First-principles data

## Ca2TiO4 (space group P4_122)
HSE06 results
computed least direct gap: 4.93 eV

## YTOS (Y2Ti2O5S2) (space group I4/mmm)
HSE06 results
computed band gap: 1.98 eV
experimental value: band gap 1.9 eV (Ruddlesden-Popper type layered perovskite, tetragonal, powder, UV-vis diffuse reflectance spectroscopy)

## L21 Pd2ZrIn
r²SCAN, from the Fermi surface results
mean plasma frequency: 4.42 eV

## CuInSiTe4 (space group I-4)
r²SCAN+rVV10 results
volume: 30.9 Å³ per atom

## LaZnGa (space group C2/m)
r2SCAN results
phonon-limited resistivity at 300 K along the best direction in r2SCAN, with any correction for spin-orbit coupling: 54.34 μΩ cm

## V3SCl7 (space group P3m1)
r²SCAN+rVV10 results
barrier to sliding: 1.40 meV/Å²
barrier to sliding, at the harder gap if there are two: 1.40 meV/Å²

## HgIn4Te3 (space group I4/mcm)
r²SCAN+rVV10 results
shear modulus: 15 GPa
Young's modulus: 39 GPa

## Sr4BiNTe (space group I4mm)
phonons at Γ and the response to a field (r²SCAN+rVV10) results
static permittivity, as AMSET was given it: 17.6
polar phonon's effective energy: 24 meV

## Hf2Ge3Si (space group Pmma)
r2SCAN results
bulk modulus: 124 GPa

## hexagonal tungsten carbide
r2SCAN results
phonon-limited resistivity at 300 K: 12.8 μΩ cm
experimental value: resistivity 19 μΩ cm

## Ni5Si (space group Cmmm)
r2SCAN results
magnetic moment: 0.32 μB per atom

## LiMg8Au6 (space group R-3), (11-26) surface plane
r2SCAN results
work function: 3.79 eV

## SrCaMnO4 (space group I4mm)
HSE06 results
remark: without scattering by spins
lattice thermal conductivity along a at 300 K by the Boltzmann equation in HSE06: 5.73 W/(m K)
lattice thermal conductivity along b at 300 K by the Boltzmann equation in HSE06: 5.73 W/(m K)
lattice thermal conductivity along c at 300 K by the Boltzmann equation in HSE06: 3.26 W/(m K)
mean lattice thermal conductivity with one isotope of each element at 300 K by the Boltzmann equation in HSE06: 4.92 W/(m K)
lattice thermal conductivity in its best direction at 300 K by the Boltzmann equation in HSE06: 5.73 W/(m K)

## IrSb2 (space group P-1)
r²SCAN+D4 results
magnetic moment: 0.00 μB per atom

## BaZn(CO3)F2 (space group P6_3/m)
r2SCAN results
density: 4.99 g/cm³
energy above competing phases: -21 meV/atom
cohesive energy: 5.25 eV/atom

## LaMg4Cu (space group P-62m)
revTPSS results
formation energy: -0.10 eV per atom